Calculations on Na4HCl2Br in P2/m with PET-OMAD-S+D3(BJ) (machine-learned potential) yield a bulk modulus B of 27 GPa.
Calculations on Zr2HfS3Te3 in Cm with HSE06+D3(BJ) yield a V/N of 25.0 Å^3/atom.
Calculations on AgAlSe2 (silver aluminum diselenide) in P3m1 (ε = +1.5% along [1-100], all other strain components zero) with revTPSS yield an E_strain of 1.461 meV per atom and a longitudinal stress in uniaxial tension (+) or compression (−) of 1.470 GPa.
With DFT (PBEsol), we obtain for NiPdIn2 in P4/mmm a C13 of 127.5 GPa, a C33 of 163.2 GPa, a C44 of 65.92 GPa, an isotropic Poisson ratio (VRH) of 0.376, a vL (polycrystal) of 4.297 km s⁻¹ and a polycrystalline shear wave velocity of 1.916 km s⁻¹.
With r2SCAN meta-GGA, we obtain for MoP2 (molybdenum diphosphide) in Cmc2_1 (biaxial ε∥ = -2%, (100) plane) a V/N of 14.4 Å^3/atom.
Calculations on Ba2GeO4 in I4/mmm (on the lattice of Ba2SnO4) with SOGGA11-X yield a computed smallest direct gap of 5.894 eV.
With r2SCAN meta-GGA, we obtain for InHgNO in Pmc2_1 an E_form of -0.21 eV per atom.
With MACE-MPA-0 (machine-learned potential), we obtain for Sc4AlC2Sb in P-6m2 a bulk modulus B of 77 GPa.
With DFT (PBEsol), we obtain for MnP-type vanadium monosulfide a V/N of 13.0 Å^3/atom. Experiment gives it a volume of 14.11 Å³/atom (diffraction).
Calculations on Cd3LiRbO4 in Cm with DFT-LDA (remark: doubtful: it includes the strain energy of another functional's geometry) yield an E_form of -1.44 eV per atom.
With rVV10, we obtain for SnTaS3Se in P3m1 a C33 of 43.19 GPa, a C44 of 10.09 GPa and an isotropic Poisson ratio (VRH) of 0.264.
With HSE06 hybrid DFT, we obtain for Pd2SrSiAs in I4mm (keeping the SrPd2SiP lattice) a density of states within about 0.2 eV of the Fermi energy of 0.328 states/eV per atom.
Calculations on AuInI2 in C2/m with AM05 yield an E_form of -0.28 eV per atom.
Calculations on HgP2 in Pna2_1 (ε = +1.5% along [001], all other strain components zero) with r2SCAN meta-GGA yield an avg. NN distance rNN of 2.295 Å, a d_min(P–first shell) of 2.182 Å and a maximum first-shell bond length around phosphorus of 2.579 Å.
Calculations on Al4P2AsSb in R3m with r2SCAN+D3(BJ) yield an E_form of -0.51 eV per atom.
With DFT (PBEsol), we obtain for BaNiO3 (barium nickelate) in P6_3mc (remark: without LO-TO splitting) an ω_max(Γ) of 641 cm-1.
With rVV10, we obtain for A15 PbV3 an E_form of 0.31 eV per atom.
With DFT (PBEsol), we obtain for Mg2KRbSb2 in P4mm a minimum optical phonon frequency ω_min at the Γ point (imaginary modes negative) of 68.39 cm-1.
With SevenNet-0 (machine-learned potential), we obtain for InAg3Zr4 in P4/mmm a minimum optical phonon frequency ω_min at the Γ point (imaginary modes negative) of 74.28 cm-1.
Calculations on Mg3BaTe4 in Pm-3m with DFT-LDA (remark: doubtful: the cell and its end members may not have kept one structure) yield an energy of mixing ΔE_mix (reference states: BaTe and MgTe, both in space group Fm-3m) of 213.1 meV per atom.
Calculations on K4SSe in P4/mmm with r2SCAN meta-GGA yield a unit-cell edge length a of 5.334 Å, a c lattice constant of 7.555 Å, a calculated density of 2.066 g/cm3 and an avg. NN distance rNN of 3.248 Å.
With WC, we obtain for PbSi3 in P3m1 (keeping the SnSi3 lattice) a density of states within about 0.2 eV of the Fermi energy of 0.179 states/eV per atom and an avg. Fermi velocity vF of 3.925 10⁵ m/s.
With DFT (PBEsol), we obtain for Al2Co2LaB in P4/mmm a minimum optical phonon frequency ω_min at the Γ point (imaginary modes negative) of 115.2 cm-1.
With PET-MAD-S 1.6 (machine-learned potential), we obtain for LuZnAsO in P4/nmm a bulk modulus B of 82 GPa.
Calculations on BiSrCsBr6 in P312 with r2SCAN+D4 yield a relative permittivity εr (electronic contribution, averaged over directions) of 2.892, a long-wavelength refractive index n∞ averaged over polarisation directions of 1.701 and a birefringence (ne − no) of -0.093.
Calculations on AgBa2 in Amm2 with DFT-LDA yield a density of states within about 0.2 eV of the Fermi energy of 0.974 states/eV per atom and an avg. Fermi velocity vF of 3.058 10⁵ m/s.
Calculations on PtTa in P4/mmm with MS2 yield a V/N of 15.8 Å^3/atom.
Calculations on InLaC in P4/nmm (keeping the LaInO lattice) with r2SCAN+rVV10 (remark: doubtful) yield a density of states within about 0.2 eV of the Fermi energy of 0.785 states/eV per atom.
With r2SCAN meta-GGA, we obtain for Ti3NbSb2P2 in P3m1 (ε = +3% along [0001], all other strain components zero) a minimum optical phonon frequency ω_min at the Γ point (imaginary modes negative) of 90.83 cm-1.
Calculations on WTiS2Te2 in P3m1 with TM (remark: doubtful: it includes the strain energy of another functional's geometry) yield an E_form of -0.71 eV per atom.
Calculations on AuScO2 in P6_3/mmc (biaxial ε∥ = +1%, (0001) plane) with HSE06 hybrid DFT yield a computed band gap of 3.04 eV.
With HSE06 hybrid DFT, we obtain for ZrMgN2 in R-3m a computed band gap of 2.08 eV.